DFT results

Ta$_{2}$Nb$_{4}$C$_{3}$ (P-3m1, No. 164) | DFT-PBE | enthalpy of formation: -0.59 eV per atom
BiSbS$_{3}$ (Pnma, No. 62) | r2SCAN+rVV10 | computed band gap: 1.29 eV
AgCuCl$_{2}$ (P3m1, No. 156), at 4 GPa | GFN1-xTB (tight binding) (remark: without LO-TO splitting) | ω$_{max}$(Γ): 296 cm-1
CoNiSi (F-43m, No. 216) | WC | electronic DOS in a window of about ±0.2 eV centered on the Fermi energy: 1.548 states/eV per atom | average Fermi velocity: 1.970 10⁵ m/s | spin polarization ratio near the Fermi energy: -63.26 % | highest spin magnetic moment among all atomic sites: 1.144 Bohr magnetons
SnMgO$_{2}$ (P4mm, No. 99) | PBE+D3(BJ) (remark: doubtful) | harmonic average of the effective mass of holes over crystal directions: 1.685 m₀
InGaAlSb$_{3}$ (P3m1, No. 156) | PET-OMat-S (machine-learned potential) | cell volume per atom: 32.3 A^3/atom
HfTiO4 (P21), -2.25% biaxial strain in the (001) plane | DFT-PBEsol | cell volume per atom: 10.1 A^3/atom
rock-salt germanium selenide (Fm-3m, No. 225) | DFT-r2SCAN | B$_{0}$: 62 GPa; vs expt.: GeSe (Pnma): bulk modulus 37.9 GPa
MnCoS$_{2}$ (R-3m, No. 166), +1% uniaxial strain along [0001] | TPSS | electronic DOS in a window of about ±0.2 eV centered on the Fermi energy: 0.568 states/eV per atom | average Fermi velocity: 4.164 10⁵ m/s | spin polarization ratio near the Fermi energy: -5.84 % | highest spin magnetic moment among all atomic sites: 3.948 Bohr magnetons
scandium niobate (ScNbO$_{4}$) (Cmmm, No. 65) | DFT-PBE | cell volume per atom: 12.1 A^3/atom
Na2LiS3 (Amm2), +1% biaxial strain in the (001) plane | DFT-r2SCAN | m$_{e}$*: 0.36 m₀
Cr$_{4}$ZrMo$_{3}$N$_{8}$ (Cm, No. 8) | PET-OMat-S (machine-learned potential) | lowest optical-branch frequency at the BZ center (negative for an imaginary mode): 127.7 cm-1
V$_{2}$Nb$_{4}$C$_{3}$ (P-3m1, No. 164) | PET-OMat-S (machine-learned potential) | B$_{0}$: 208 GPa
PbF2 (Fm-3m) | DFT (LDA) | cell volume per atom: 16.2 A^3/atom; vs expt.: volume 18.02 Å³/atom (diffraction)
CoNi$_{3}$Ge$_{8}$ (P4/mmm, No. 123), on the lattice of CoNi3Si8 | DFT-PBE | electronic DOS in a window of about ±0.4 eV centered on the Fermi energy: 0.255 states/eV per atom
SnSi4C5 (I-4m2) | DFT-PBE (remark: doubtful) | low-frequency dielectric constant: 11.2